Calculated properties

Crystal  Symmetry  Case  Functional  Remark  Result  expt.
CsRbF2  P4/mmm  -  PBE  doubtful  hole mass (harmonic mean over directions) 1.918 m_e  -
α-silicon nitride  -  -1.6% [11-20] uniaxial strain  PBE  -  calculated band gap 4.71 eV  unstrained Si3N4 (P31c): optical gap = 5.6 eV (powder, diffuse reflectance edge)
CoOs3La5O16  P-1  -  PBE+U  -  lattice constant a 5.691 Å; lattice constant b 5.697 Å; lattice constant c 10.15 Å  -
RbKCl2  P4/mmm  -2.4% uniaxial strain along [001]  PET-OMAD-S (machine-learned potential)  -  volume 27.3 Å³/atom  -